Relaxed structures from a DFT study of N on O's site in Nb2O5 (C2/c)

They can include metastable forms and reference structures, such as a clean host or a free molecule. Learned potentials proposed many of the starting structures, and made any amorphous part.

A periodic cell (NNb48O119, charge +5), relaxed in r2SCAN with forces of up to 0.30 eV/Å left:
168
Lattice="-12.7944 0 -0.0595 -3.5454 7.3394 -10.813 -3.5454 -7.3394 -10.813" pbc="T T T"
O -17.416 -0.349 -20.98
O -7.423 0.422 -20.261
O -10.248 -0.359 -19.621
O -12.823 0.35 -19.152
O -15.603 -0.269 -18.76
O -18.122 0.326 -18.295
O -11.743 -2.059 -18.246
Nb -9.931 -1.159 -17.57
Nb -6.356 -1.223 -17.626
O -8.125 -0.46 -17.569
Nb -16.356 1.23 -17.611
O -14.594 2.01 -17.573
Nb -12.841 1.214 -17.51
O -11.012 0.359 -16.956
O -17.341 -2.095 -16.936
O -17.477 2.751 -16.876
O -13.525 -0.318 -16.443
O -7.096 -2.642 -16.299
O -16.294 0.247 -16.078
O -9.917 -2.158 -16.039
O -9.934 2.738 -16.014
O -12.444 -2.811 -15.569
O -6.011 -0.335 -15.616
O -12.495 2.088 -15.555
O -8.997 0.425 -15.07
Nb -16.916 3.854 -15.046
Nb -7.012 -3.799 -14.86
Nb -10.618 -3.718 -14.888
Nb -16.953 -1.302 -14.943
Nb -13.428 -1.283 -14.867
Nb -10.759 1.259 -14.893
O -15.267 2.905 -14.921
Nb -13.486 3.719 -14.895
O -8.827 -4.416 -14.845
O -15.223 -2.039 -14.827
N -6.746 2.417 -14.657
Nb -7.455 -0.357 -14.447
O -11.661 4.53 -14.255
O -5.289 -2.761 -14.185
O -11.694 -0.357 -14.236
O -5.526 2.33 -14.128
O -7.63 2.751 -13.874
O -14.211 0.297 -13.775
O -14.202 5.206 -13.753
O -14.19 -4.622 -13.748
O -7.817 -2.051 -13.676
O -17.163 -0.192 -13.472
O -17.057 -5.162 -13.398
O -10.647 -2.719 -13.363
O -17.009 4.653 -13.41
O -10.619 2.148 -13.324
O -13.156 -2.085 -12.855
O -13.143 2.826 -12.866
O -6.771 5.199 -12.871
O -6.788 -4.491 -12.833
O -6.902 0.319 -12.777
Nb -14.198 1.287 -12.25
O -9.508 4.367 -12.272
Nb -11.359 -6.066 -12.181
Nb -7.784 -6.073 -12.175
O -9.563 -5.364 -12.18
Nb -14.185 -3.654 -12.213
Nb -4.937 -3.644 -12.153
O -15.975 -2.89 -12.197
Nb -11.381 -1.196 -12.187
O -9.54 -0.515 -12.204
O -16.022 1.973 -12.226
Nb -11.373 3.737 -12.218
Nb -14.178 6.196 -12.196
Nb -4.941 6.166 -12.168
Nb -4.977 1.221 -12.102
Nb -7.737 3.861 -11.887
Nb -7.927 -1.401 -11.675
O -12.39 0.367 -11.567
O -12.361 5.272 -11.551
O -12.386 -4.524 -11.529
O -6.005 -2.117 -11.449
O -5.996 2.771 -11.45
O -14.925 -0.276 -11.129
O -8.489 2.115 -11.085
O -14.886 4.609 -11.079
O -14.918 -5.149 -11.024
O -8.631 -2.929 -10.954
O -8.499 7.04 -11.03
O -11.331 2.767 -10.669
O -11.349 -7.049 -10.642
O -4.957 -4.635 -10.62
O -11.345 -2.167 -10.645
O -4.965 0.227 -10.597
O -4.988 5.138 -10.648
O -13.864 -2.787 -10.166
O -13.857 2.073 -10.2
O -7.491 -5.298 -10.112
O -7.511 -0.405 -10.055
O -7.509 4.542 -10.109
Nb -14.886 -1.221 -9.584
Nb -12.031 1.232 -9.555
Nb -5.637 -6.173 -9.456
Nb -14.901 -6.148 -9.497
Nb -12.107 -3.688 -9.485
O -10.26 0.469 -9.52
Nb -14.835 3.631 -9.547
O -10.279 5.357 -9.494
Nb -12.063 6.093 -9.495
O -10.316 -4.495 -9.437
O -3.844 -2.035 -9.402
Nb -5.616 -1.334 -9.385
Nb -8.521 1.305 -9.441
O -3.833 2.863 -9.432
Nb -5.565 3.615 -9.42
Nb -8.548 6.203 -9.413
Nb -8.542 -3.92 -9.262
O -13.064 -0.353 -8.864
O -13.091 4.541 -8.852
O -13.114 -5.226 -8.81
O -6.68 -2.847 -8.777
O -6.673 2.094 -8.819
O -2.801 0.303 -8.36
O -9.223 2.776 -8.352
O -9.19 -2.175 -8.345
O -2.847 5.134 -8.331
O -2.835 -4.671 -8.192
O -12.06 -2.697 -7.952
O -12.046 2.165 -7.987
O -5.677 -5.193 -7.908
O -5.641 -0.301 -7.891
O -5.661 4.631 -7.915
O -14.562 -2.03 -7.541
O -8.165 0.382 -7.454
O -14.564 2.811 -7.473
O -8.217 -4.551 -7.377
Nb -12.666 -1.019 -6.926
Nb -2.67 -3.495 -6.797
Nb -9.11 -1.196 -6.812
O -10.923 -0.388 -6.796
Nb -6.37 1.287 -6.763
Nb -2.815 1.269 -6.814
O -4.584 2.019 -6.776
Nb -12.78 3.684 -6.8
Nb -9.214 3.751 -6.762
O -10.994 4.442 -6.795
Nb -6.317 -3.643 -6.746
O -4.531 -3.005 -6.651
O -13.775 0.389 -6.178
O -7.382 -2.087 -6.138
O -7.397 2.824 -6.121
O -9.937 -2.706 -5.647
O -3.521 -0.269 -5.647
O -9.917 2.173 -5.644
O -12.739 -2.08 -5.324
O -12.762 2.72 -5.258
O -6.37 0.304 -5.226
O -2.51 -2.78 -4.767
O -2.498 2.074 -4.75
O -8.878 -0.362 -4.749
O -5.301 -1.979 -4.094
Nb -7.085 -1.231 -4.068
Nb -3.546 -1.212 -4.09
O -11.686 0.445 -4.081
Nb -13.449 1.157 -4.106
Nb -9.887 1.191 -4.112
O -1.717 -0.365 -3.399
O -8.113 2.085 -3.424
O -4.231 0.296 -2.911
O -7.082 -0.287 -2.517
O -9.605 0.37 -2.043
O -12.425 -0.437 -1.378
O -2.437 0.349 -0.699

A periodic cell (NNb48O119, charge +5), relaxed in r2SCAN with forces of up to 0.27 eV/Å left:
168
Lattice="-12.7944 0 -0.0595 -3.5454 7.3394 -10.813 -3.5454 -7.3394 -10.813" pbc="T T T"
O -17.422 -0.346 -20.99
O -7.432 0.419 -20.219
O -10.224 -0.362 -19.6
O -12.812 0.338 -19.154
O -15.615 -0.261 -18.782
O -18.123 0.328 -18.32
O -11.711 -2.064 -18.221
Nb -9.93 -1.158 -17.574
Nb -6.238 -1.23 -17.645
Nb -16.33 1.248 -17.615
Nb -12.795 1.31 -17.566
O -14.578 2.031 -17.605
O -8.062 -0.489 -17.237
O -17.382 -2.136 -16.968
O -10.972 0.369 -16.965
O -17.488 2.74 -16.899
O -13.483 -0.279 -16.471
O -7.146 -2.52 -16.112
O -16.279 0.225 -16.119
O -9.861 -2.078 -15.967
O -9.957 2.742 -16.03
O -12.425 -2.798 -15.582
O -5.944 -0.295 -15.6
O -12.504 2.1 -15.575
Nb -16.948 3.821 -15.053
Nb -7.651 -0.781 -14.977
O -8.864 -4.466 -14.92
Nb -10.663 -3.711 -14.892
O -15.228 -2.033 -14.898
Nb -16.984 -1.312 -14.935
Nb -13.452 -1.245 -14.922
O -8.991 0.492 -14.899
Nb -10.755 1.258 -14.884
O -15.282 2.9 -14.944
Nb -13.497 3.708 -14.907
Nb -7.064 -3.907 -14.765
N -6.794 2.41 -14.691
O -11.682 4.535 -14.257
O -5.305 -2.769 -14.171
O -11.703 -0.351 -14.242
O -5.55 2.293 -14.168
O -7.652 2.711 -13.881
O -14.194 -4.623 -13.766
O -14.22 0.303 -13.791
O -14.222 5.201 -13.759
O -7.946 -2.194 -13.679
O -17.071 -0.217 -13.469
O -17.067 -5.158 -13.425
O -10.666 -2.734 -13.357
O -17.027 4.641 -13.428
O -10.666 2.165 -13.319
O -6.92 0.075 -13.089
O -13.179 -2.084 -12.88
O -13.181 2.829 -12.871
O -6.789 5.189 -12.887
O -6.793 -4.526 -12.842
Nb -14.234 1.289 -12.265
O -16.076 1.967 -12.256
O -9.525 4.361 -12.265
Nb -11.365 -6.075 -12.192
O -9.566 -5.368 -12.186
Nb -14.184 -3.647 -12.233
Nb -4.937 -3.613 -12.156
O -15.973 -2.882 -12.212
Nb -11.414 -1.201 -12.197
O -9.602 -0.488 -12.164
Nb -5.022 1.21 -12.207
Nb -11.382 3.734 -12.216
Nb -14.189 6.188 -12.207
Nb -4.948 6.157 -12.185
Nb -7.809 -6.124 -12.142
Nb -7.854 -1.169 -11.898
Nb -7.743 3.85 -11.894
O -12.422 0.373 -11.573
O -12.38 5.276 -11.556
O -12.395 -4.531 -11.54
O -6.005 -2.13 -11.463
O -6.032 2.749 -11.482
O -14.938 -5.155 -11.056
O -14.946 -0.271 -11.138
O -8.515 2.108 -11.099
O -14.903 4.614 -11.08
O -8.552 -2.834 -11.043
O -8.509 7.016 -11.018
O -11.347 -7.055 -10.655
O -11.377 -2.163 -10.652
O -5.018 0.224 -10.692
O -11.361 2.761 -10.669
O -4.998 5.115 -10.672
O -4.945 -4.648 -10.643
O -13.878 -2.796 -10.187
O -13.883 2.071 -10.214
O -7.483 -5.288 -10.133
O -7.507 -0.362 -10.121
O -7.512 4.536 -10.114
Nb -14.897 -1.242 -9.606
Nb -12.053 1.2 -9.583
Nb -14.852 3.621 -9.556
Nb -5.644 -6.151 -9.469
Nb -14.91 -6.137 -9.525
O -10.301 -4.453 -9.469
Nb -8.516 -3.772 -9.457
Nb -12.085 -3.709 -9.498
O -10.278 0.472 -9.514
Nb -8.527 1.286 -9.459
O -10.28 5.356 -9.486
Nb -12.073 6.091 -9.507
O -3.87 -2.023 -9.433
Nb -5.637 -1.31 -9.434
O -3.851 2.86 -9.449
Nb -5.577 3.62 -9.425
Nb -8.551 6.19 -9.383
O -13.086 -0.36 -8.88
O -13.109 4.543 -8.858
O -13.121 -5.238 -8.831
O -6.687 -2.823 -8.805
O -6.689 2.118 -8.828
O -9.199 -2.159 -8.356
O -2.823 0.292 -8.381
O -9.227 2.779 -8.36
O -2.884 5.135 -8.331
O -2.838 -4.665 -8.215
O -12.079 -2.703 -7.966
O -12.066 2.151 -8.004
O -5.666 -5.195 -7.912
O -5.652 -0.268 -7.938
O -5.619 4.662 -7.914
O -14.589 -2.035 -7.555
O -8.175 0.388 -7.47
O -14.582 2.805 -7.495
O -8.2 -4.53 -7.429
Nb -12.686 -1.052 -6.928
Nb -6.356 -3.644 -6.767
Nb -2.698 -3.5 -6.809
Nb -9.131 -1.189 -6.822
O -10.945 -0.394 -6.807
Nb -6.368 1.283 -6.776
Nb -2.821 1.252 -6.84
O -4.585 2.023 -6.792
Nb -12.755 3.64 -6.839
Nb -9.214 3.727 -6.768
O -10.998 4.441 -6.8
O -4.553 -3.011 -6.677
O -13.794 0.373 -6.196
O -7.395 -2.076 -6.145
O -7.392 2.841 -6.133
O -3.542 -0.268 -5.653
O -9.945 -2.696 -5.649
O -9.916 2.175 -5.649
O -12.764 -2.102 -5.335
O -12.77 2.702 -5.282
O -6.377 0.295 -5.245
O -2.524 -2.783 -4.779
O -8.888 -0.355 -4.759
O -2.509 2.072 -4.773
O -5.314 -1.982 -4.097
Nb -7.095 -1.242 -4.081
Nb -3.555 -1.217 -4.101
O -11.695 0.433 -4.098
Nb -13.459 1.153 -4.116
Nb -9.906 1.181 -4.114
O -1.732 -0.367 -3.409
O -8.12 2.087 -3.432
O -4.24 0.288 -2.909
O -7.092 -0.282 -2.537
O -9.613 0.369 -2.058
O -12.44 -0.439 -1.384
O -2.443 0.33 -0.7

A periodic cell (NNb20O49, charge +3), relaxed in r2SCAN with forces of up to 0.26 eV/Å left:
70
Lattice="6.3972 -7.3394 0.0298 -7.8231 -2.4465 5.3619 -4.9713 -7.3394 -5.4214" pbc="T T T"
Nb -3.543 -11.042 -4.094
O -5.287 -6.926 -4.072
Nb -3.545 -6.082 -4.103
Nb -0.652 -13.531 -4.031
O -1.745 -15.043 -3.427
O -1.719 -10.145 -3.428
O -4.288 -9.502 -3.06
O 2.119 -11.962 -2.823
O -7.076 -9.983 -2.585
O -0.705 -12.539 -2.507
O -0.704 -7.568 -2.538
O -3.251 -11.865 -2.081
O 3.135 -9.3 -2.075
O -3.2 -6.978 -2.091
Nb -4.297 -13.405 -1.49
O -6.105 -12.691 -1.466
Nb -4.224 -8.515 -1.526
Nb -1.41 -10.982 -1.395
Nb 2.256 -10.817 -1.392
Nb -7.792 -8.451 -1.359
O -5.986 -7.745 -1.389
Nb -1.44 -6.055 -1.392
O 0.403 -10.374 -1.255
O 0.365 -5.35 -1.35
Nb 2.047 -6.237 -1.058
O -2.533 -14.293 -0.776
O -2.431 -9.415 -0.768
O -8.819 -11.866 -0.699
O 3.977 -6.982 -0.68
O -2.581 -4.58 -0.681
O -5.017 -14.909 -0.253
O -4.987 -10.015 -0.302
O 1.397 -7.794 -0.225
O 1.434 -2.755 -0.245
O -7.799 -9.494 0.127
O -1.383 -7.064 0.135
O -1.457 -2.163 0.098
O -7.803 -14.416 0.186
O -1.472 -11.921 0.17
O -3.874 -7.736 0.48
O -4.03 -12.538 0.604
O -10.328 -10.116 0.574
O -3.966 -2.86 0.639
O 2.444 -5.316 0.699
O -6.984 -6.952 1.08
Nb -4.945 -10.952 1.245
Nb -2.042 -8.602 1.247
Nb -8.691 -6.057 1.243
Nb -8.516 -11.038 1.306
O -0.351 -4.468 1.291
Nb -2.067 -3.606 1.303
O -6.714 -11.682 1.394
O -0.32 -9.402 1.38
Nb 1.464 -8.712 1.474
Nb -5.25 -7.259 1.637
N -4.67 -5.241 1.606
O -3.148 -10.117 1.953
O -9.606 -7.653 1.955
O -3.331 -5.093 2.019
O -5.576 -9.159 2.381
O 0.653 -7.066 2.411
O -5.468 -4.52 2.425
O -2.268 -7.568 2.75
O -8.556 -5.148 2.822
O -4.616 -2.051 3.366
O -4.761 -6.989 3.528
Nb -2.781 -10.891 3.965
O -1.008 -10.218 4.014
Nb -2.881 -6.11 4.07
Nb -5.625 -3.615 4.115

A periodic cell (NNb20O49, charge +6, atomic moments summing to 0.8 μB), relaxed in r2SCAN with forces of up to 0.75 eV/Å left:
70
Lattice="6.3972 -7.3394 0.0298 -7.8231 -2.4465 5.3619 -4.9713 -7.3394 -5.4214" pbc="T T T"
Nb -3.538 -11.005 -4.108
Nb -0.653 -13.57 -4.045
O -5.288 -6.929 -3.986
Nb -3.602 -5.946 -4.005
O -1.727 -15.071 -3.4
O -1.756 -10.127 -3.436
O -4.337 -9.503 -3.017
O 2.088 -11.9 -2.795
O -7.061 -10.002 -2.585
O -0.716 -12.532 -2.532
O -0.696 -7.601 -2.494
O -3.273 -11.876 -2.083
O 3.155 -9.293 -2.067
O -3.201 -6.947 -2.08
Nb -4.278 -13.415 -1.459
Nb -4.122 -8.505 -1.511
O -6.109 -12.729 -1.41
Nb -1.417 -11.03 -1.42
Nb -7.784 -8.508 -1.399
Nb -1.429 -6.013 -1.376
Nb 2.231 -10.751 -1.339
O 0.383 -10.344 -1.271
O 0.359 -5.329 -1.345
O -5.969 -7.804 -1.054
Nb 2.091 -6.093 -1.102
O -2.491 -14.346 -0.775
O -8.891 -11.936 -0.792
O -2.497 -9.43 -0.767
O 4.002 -6.944 -0.685
O -2.568 -4.533 -0.65
O 1.493 -7.795 -0.257
O 1.398 -2.757 -0.29
O -4.999 -14.936 -0.24
O -5.047 -9.789 0.021
O -1.325 -7.06 0.126
O -1.396 -2.019 0.093
O -7.808 -14.439 0.151
O -1.49 -11.932 0.153
O -7.841 -9.511 0.16
O -3.801 -7.562 0.53
O -3.994 -12.584 0.571
O -10.356 -10.103 0.683
O 2.448 -5.275 0.672
O -3.997 -2.922 0.676
Nb -2.029 -8.556 1.216
Nb -5.475 -8.035 1.224
Nb -1.931 -3.425 1.173
O -6.73 -11.845 1.333
Nb -4.967 -11.154 1.32
O -0.329 -9.421 1.312
O -6.855 -6.801 1.281
Nb -8.601 -6.084 1.273
O -0.347 -4.465 1.278
Nb -8.472 -11.046 1.369
Nb 1.39 -8.584 1.417
N -4.559 -4.733 1.586
O -3.197 -10.055 1.969
O -9.583 -7.658 1.973
O -3.402 -5.042 2.011
O -5.557 -4.603 2.24
O 0.643 -7.071 2.415
O -5.835 -9.504 2.459
O -2.161 -7.563 2.763
O -8.589 -5.103 2.813
O -4.781 -7.264 3.086
O -4.646 -2.16 3.316
Nb -2.726 -10.761 3.848
O -0.95 -10.188 3.936
Nb -2.856 -6.189 4.026
Nb -5.576 -3.485 4.382

A periodic cell (NNb48O119, charge -1), relaxed in r2SCAN with forces of up to 0.14 eV/Å left:
168
Lattice="-12.7944 0 -0.0595 -3.5454 7.3394 -10.813 -3.5454 -7.3394 -10.813" pbc="T T T"
O -17.427 -0.359 -20.989
O -7.447 0.455 -20.291
O -10.255 -0.358 -19.636
O -12.775 0.279 -19.145
O -15.613 -0.273 -18.789
O -11.748 -2.082 -18.261
O -18.132 0.37 -18.303
Nb -9.947 -1.177 -17.587
Nb -6.365 -1.156 -17.568
O -8.163 -0.46 -17.603
Nb -16.341 1.282 -17.618
Nb -12.768 1.273 -17.613
O -14.548 1.996 -17.619
O -17.353 -2.087 -16.975
O -17.321 2.832 -16.979
O -10.97 0.365 -16.943
N -7.084 2.174 -16.45
O -7.093 -2.726 -16.424
O -13.49 -0.276 -16.449
O -9.939 -2.168 -16.057
O -16.327 0.286 -16.089
O -9.952 2.739 -16.06
O -12.462 -2.806 -15.565
O -6.044 -0.396 -15.556
O -12.472 2.085 -15.57
O -8.873 -4.435 -14.89
Nb -10.658 -3.71 -14.894
Nb -7.085 -3.703 -14.887
O -15.27 -1.985 -14.923
Nb -17.065 -1.253 -14.926
Nb -13.487 -1.259 -14.915
O -8.902 0.444 -14.899
Nb -10.648 1.18 -14.894
Nb -7.087 1.203 -14.926
O -15.272 2.903 -14.912
Nb -17.063 3.625 -14.929
Nb -13.488 3.621 -14.913
O -5.28 -2.809 -14.212
O -11.688 -0.361 -14.242
O -5.269 2.088 -14.201
O -11.684 4.533 -14.243
O -14.2 -4.613 -13.759
O -7.803 -2.168 -13.722
O -14.209 0.275 -13.74
O -7.81 2.728 -13.71
O -14.202 5.169 -13.746
O -17.046 -5.167 -13.39
O -10.648 -2.72 -13.363
O -17.043 -0.277 -13.385
O -10.649 2.176 -13.358
O -17.051 4.62 -13.394
O -13.172 -2.085 -12.87
O -13.181 2.803 -12.863
O -6.774 -4.53 -12.839
O -6.765 0.35 -12.791
O -6.777 5.26 -12.839
Nb -11.368 -6.074 -12.203
Nb -7.795 -6.071 -12.191
O -9.582 -5.347 -12.198
Nb -14.193 -3.625 -12.224
Nb -4.971 -3.623 -12.17
O -15.979 -2.899 -12.224
Nb -11.37 -1.173 -12.201
Nb -7.794 -1.17 -12.19
O -9.585 -0.451 -12.188
Nb -14.201 1.259 -12.202
Nb -4.978 1.265 -12.164
O -15.983 1.99 -12.21
Nb -11.37 3.706 -12.199
Nb -7.8 3.713 -12.189
O -9.588 4.441 -12.19
Nb -14.193 6.16 -12.216
Nb -4.973 6.154 -12.171
O -12.388 -4.53 -11.559
O -12.393 5.254 -11.551
O -5.994 -2.086 -11.513
O -12.388 0.367 -11.543
O -5.995 2.814 -11.51
O -14.907 -5.179 -11.079
O -8.517 -2.724 -11.029
O -14.902 -0.28 -11.027
O -8.52 2.171 -11.017
O -14.917 4.62 -11.05
O -8.518 7.063 -11.029
O -11.359 -7.06 -10.672
O -11.362 -2.166 -10.672
O -11.363 2.728 -10.661
O -4.967 -4.614 -10.64
O -4.965 0.28 -10.626
O -4.966 5.174 -10.633
O -13.88 -2.816 -10.181
O -13.886 2.094 -10.163
O -7.489 -5.254 -10.148
O -7.492 -0.365 -10.134
O -7.489 4.536 -10.137
Nb -5.686 -6.159 -9.476
Nb -14.911 -6.143 -9.531
O -10.294 -4.441 -9.508
Nb -12.079 -3.711 -9.506
Nb -8.513 -3.709 -9.499
O -3.901 -1.993 -9.473
Nb -14.902 -1.284 -9.493
Nb -5.684 -1.265 -9.47
O -10.297 0.457 -9.497
Nb -12.084 1.183 -9.496
Nb -8.512 1.179 -9.489
O -3.9 2.908 -9.461
Nb -14.909 3.639 -9.512
Nb -5.688 3.629 -9.47
O -10.297 5.35 -9.499
Nb -12.085 6.078 -9.502
Nb -8.514 6.077 -9.495
O -13.095 -5.256 -8.863
O -13.1 -0.352 -8.856
O -13.099 4.533 -8.85
O -6.716 -2.803 -8.829
O -6.71 2.089 -8.819
O -2.826 -4.602 -8.353
O -9.238 -2.169 -8.334
O -2.838 0.284 -8.297
O -9.232 2.726 -8.327
O -2.819 5.172 -8.284
O -12.059 -2.727 -7.975
O -12.071 2.174 -7.964
O -5.684 -5.162 -7.948
O -5.682 -0.269 -7.94
O -5.683 4.618 -7.939
O -8.206 -4.528 -7.455
O -14.578 -2.074 -7.483
O -14.594 2.81 -7.473
O -8.207 0.363 -7.443
Nb -2.898 -3.69 -6.758
Nb -6.404 -3.615 -6.779
O -4.646 -2.845 -6.808
Nb -12.834 -1.204 -6.802
Nb -9.246 -1.177 -6.801
O -11.026 -0.465 -6.809
Nb -6.401 1.266 -6.775
Nb -2.826 1.271 -6.765
O -4.616 1.995 -6.769
Nb -12.792 3.713 -6.802
Nb -9.223 3.716 -6.797
O -11.006 4.443 -6.801
O -7.436 -2.077 -6.127
O -13.823 0.371 -6.148
O -7.422 2.812 -6.126
O -9.949 -2.726 -5.631
O -3.552 -0.268 -5.603
O -9.945 2.169 -5.638
O -12.775 -2.157 -5.255
O -12.785 2.729 -5.268
O -6.397 0.28 -5.243
O -8.921 -0.361 -4.753
O -2.506 -2.78 -4.723
O -2.517 2.09 -4.717
O -5.331 -1.991 -4.084
Nb -7.118 -1.271 -4.085
Nb -3.542 -1.264 -4.075
O -11.725 0.457 -4.104
Nb -13.511 1.183 -4.11
Nb -9.94 1.182 -4.105
O -1.741 -0.352 -3.398
O -8.135 2.086 -3.436
O -4.263 0.28 -2.909
O -7.105 -0.276 -2.554
O -9.626 0.361 -2.06
O -12.436 -0.455 -1.411
O -2.449 0.362 -0.708

A periodic cell (NNb48O119, charge +1), relaxed in r2SCAN with forces of up to 0.30 eV/Å left:
168
Lattice="-12.7944 0 -0.0595 -3.5454 7.3394 -10.813 -3.5454 -7.3394 -10.813" pbc="T T T"
O -17.432 -0.368 -21
O -7.443 0.419 -20.311
O -10.259 -0.371 -19.631
O -12.769 0.281 -19.121
O -15.632 -0.286 -18.784
O -18.147 0.333 -18.314
O -11.752 -2.076 -18.243
Nb -9.945 -1.19 -17.592
Nb -6.385 -1.197 -17.593
O -8.165 -0.462 -17.605
Nb -16.341 1.23 -17.63
Nb -12.763 1.276 -17.598
O -14.561 1.992 -17.605
O -17.373 -2.098 -16.979
O -10.909 0.414 -16.923
O -17.551 2.674 -16.909
O -7.098 -2.719 -16.414
O -13.428 -0.233 -16.391
N -7.82 2.314 -16.271
O -9.146 2.649 -16.26
O -16.294 0.258 -16.099
O -9.952 -2.154 -16.043
O -6.032 -0.31 -15.609
O -12.271 2.193 -15.623
O -12.469 -2.809 -15.549
O -8.88 -4.442 -14.897
Nb -10.664 -3.712 -14.884
Nb -7.094 -3.725 -14.89
O -15.29 -1.995 -14.946
Nb -17.096 -1.26 -14.943
Nb -13.523 -1.294 -14.895
Nb -10.648 1.078 -14.884
Nb -7.077 1.209 -14.857
O -15.251 2.887 -14.945
Nb -17.04 3.633 -14.931
Nb -13.466 3.632 -14.918
O -8.858 0.413 -14.818
O -5.295 -2.805 -14.225
O -11.65 -0.372 -14.206
O -5.302 2.095 -14.211
O -11.676 4.551 -14.237
O -14.19 0.269 -13.752
O -14.19 5.157 -13.767
O -14.202 -4.627 -13.75
O -7.813 -2.182 -13.721
O -7.821 2.724 -13.646
O -17.049 -5.173 -13.399
O -17.08 -0.269 -13.414
O -10.615 2.217 -13.442
O -17.035 4.6 -13.394
O -10.656 -2.74 -13.339
O -13.175 -2.087 -12.878
O -13.164 2.79 -12.893
O -6.777 -4.536 -12.85
O -6.805 0.371 -12.836
O -6.762 5.261 -12.839
Nb -11.373 -6.078 -12.194
Nb -7.806 -6.074 -12.198
O -9.587 -5.347 -12.194
Nb -14.204 -3.641 -12.217
Nb -4.977 -3.628 -12.176
O -15.982 -2.905 -12.243
Nb -11.369 -1.209 -12.162
Nb -7.807 -1.186 -12.195
O -9.595 -0.464 -12.169
Nb -14.192 1.265 -12.22
Nb -4.979 1.292 -12.187
O -15.984 1.99 -12.244
Nb -11.352 3.696 -12.221
Nb -7.806 3.736 -12.155
O -9.591 4.465 -12.166
Nb -14.189 6.142 -12.224
Nb -4.972 6.149 -12.17
O -12.394 -4.535 -11.544
O -6.002 -2.082 -11.526
O -12.4 0.338 -11.544
O -5.992 2.814 -11.502
O -12.39 5.232 -11.546
O -14.926 -0.281 -11.073
O -14.915 4.599 -11.069
O -14.92 -5.163 -11.043
O -8.518 -2.728 -11.017
O -8.526 2.181 -10.998
O -8.514 7.062 -11.021
O -11.364 -7.068 -10.664
O -4.961 -4.628 -10.659
O -11.355 2.689 -10.694
O -11.348 -2.181 -10.625
O -4.956 0.296 -10.649
O -4.968 5.169 -10.632
O -7.49 -5.258 -10.158
O -13.882 -2.808 -10.177
O -13.885 2.074 -10.184
O -7.486 -0.364 -10.146
O -7.486 4.536 -10.115
Nb -14.918 -6.176 -9.521
Nb -5.68 -6.192 -9.511
O -10.303 -4.461 -9.496
Nb -12.097 -3.731 -9.498
Nb -8.532 -3.737 -9.504
O -3.901 -1.991 -9.513
Nb -14.912 -1.264 -9.539
Nb -5.661 -1.213 -9.511
O -10.298 0.444 -9.484
Nb -12.079 1.179 -9.509
Nb -8.514 1.177 -9.485
O -3.901 2.89 -9.471
Nb -14.911 3.62 -9.53
Nb -5.681 3.623 -9.462
O -10.3 5.349 -9.479
Nb -12.085 6.058 -9.514
Nb -8.512 6.078 -9.486
O -13.106 4.521 -8.86
O -13.121 -5.262 -8.841
O -6.668 -2.815 -8.825
O -13.108 -0.376 -8.847
O -6.709 2.083 -8.813
O -2.865 -4.668 -8.255
O -9.196 -2.187 -8.317
O -2.836 0.269 -8.309
O -9.229 2.719 -8.316
O -2.838 5.15 -8.314
O -5.665 -5.17 -8.015
O -12.09 -2.747 -7.962
O -5.673 -0.262 -7.96
O -12.073 2.166 -7.979
O -5.676 4.605 -7.923
O -8.166 -4.539 -7.455
O -14.631 -2.106 -7.491
O -14.597 2.794 -7.484
O -8.193 0.346 -7.436
Nb -6.375 -3.552 -6.941
O -4.619 -2.812 -6.882
Nb -2.847 -3.619 -6.762
Nb -12.799 -1.179 -6.833
Nb -9.227 -1.185 -6.789
O -11.013 -0.467 -6.808
Nb -6.399 1.276 -6.776
Nb -2.828 1.255 -6.772
O -4.612 1.989 -6.772
Nb -12.8 3.704 -6.811
Nb -9.229 3.711 -6.79
O -11.013 4.435 -6.795
O -13.817 0.347 -6.164
O -7.42 -2.159 -6.093
O -7.421 2.81 -6.118
O -9.959 -2.72 -5.635
O -3.539 -0.285 -5.606
O -9.942 2.165 -5.629
O -12.819 -2.221 -5.321
O -6.387 0.26 -5.257
O -12.789 2.713 -5.282
O -8.904 -0.37 -4.762
O -2.533 -2.829 -4.725
O -2.517 2.08 -4.729
O -5.319 -2.004 -4.076
Nb -7.095 -1.254 -4.07
Nb -3.536 -1.268 -4.068
O -11.72 0.447 -4.114
Nb -13.507 1.177 -4.113
Nb -9.936 1.171 -4.101
O -1.729 -0.372 -3.407
O -8.134 2.079 -3.43
O -4.262 0.276 -2.917
O -7.086 -0.274 -2.538
O -9.62 0.348 -2.061
O -12.427 -0.475 -1.428
O -2.45 0.356 -0.723
